DFT results

When BaIn6 in P4/nbm is calculated with DFT-r2SCAN, the average volume per atom is 29.9 A^3/atom.

We ran DFT-r2SCAN on CaHoCuSe3 in Cmcm and found that its average volume per atom is 23.0 A^3/atom.

When LaAu4InAl2 in R-3m is calculated with DFT-r2SCAN, the average volume per atom is 20.8 A^3/atom.

When Sr2AcNbO6 in P21/c is calculated with DFT-r2SCAN, the average volume per atom is 15.6 A^3/atom.

When La4TaN5 in I4 is calculated with DFT-r2SCAN, the average volume per atom is 16.8 A^3/atom.

When NaMnAsO4 in Pnma is calculated with r2SCAN+U, the average volume per atom is 12.8 A^3/atom. Experiment gives NaMnAsO4 (Pnma) a volume of 12.76 Å³/atom (diffraction).

We ran DFT-r2SCAN on ThCr2Si2-type SrCo2Si2 in I4/mmm and found that its average volume per atom is 16.5 A^3/atom.

When Au2AgIn in I4/mmm is calculated with DFT-r2SCAN, the average volume per atom is 18.4 A^3/atom.

We ran DFT-r2SCAN on Sc8CTe3S3 in R-3m and found that its average volume per atom is 21.8 A^3/atom.

When Fe4OF7 in Cm is calculated with r2SCAN+U, the average volume per atom is 11.9 A^3/atom.

When Ba2Au2In in P4/mbm is calculated with DFT-r2SCAN, the average volume per atom is 31.5 A^3/atom.

We ran r2SCAN+U+rVV10 on RbCoSeCl6 in P1 and found that its average volume per atom is 28.1 A^3/atom.

We ran DFT-r2SCAN on Ca2Au3Zn4Ge in P-4m2 and found that its average volume per atom is 19.7 A^3/atom.

When RbUI2Br8 in P-1 is calculated with r2SCAN+rVV10, the average volume per atom is 37.0 A^3/atom.

When PaOSeI in R3m is calculated with r2SCAN+rVV10, the average volume per atom is 24.3 A^3/atom.

We ran DFT-r2SCAN on Sr5Ca2 in C2/m and found that its average volume per atom is 52.6 A^3/atom.

We ran DFT-r2SCAN on PbNiIO6 in P312 and found that its average volume per atom is 13.6 A^3/atom.

When V5O12 in P1 is calculated with r2SCAN+U, the average volume per atom is 11.0 A^3/atom.

We ran DFT-r2SCAN on Sr3Al2Sn2 in Immm and found that its average volume per atom is 31.9 A^3/atom. Experiment gives it a volume of 31.21 Å³/atom (diffraction).

When C14H16CuN2O6 in P2_1/c is calculated with r2SCAN+rVV10, the average volume per atom is 9.0 A^3/atom.

We ran DFT-r2SCAN on Fe2PdPt in P4/mmm and found that its average volume per atom is 13.8 A^3/atom.

When PrNdZn2Sb2O2 in P4mm is calculated with DFT-r2SCAN, the average volume per atom is 21.0 A^3/atom.

When RaGeTeO6 in P-6c2 is calculated with DFT-r2SCAN, the average volume per atom is 15.2 A^3/atom.

When YPt2Au in P4/mmm is calculated with DFT-r2SCAN, the average volume per atom is 17.8 A^3/atom.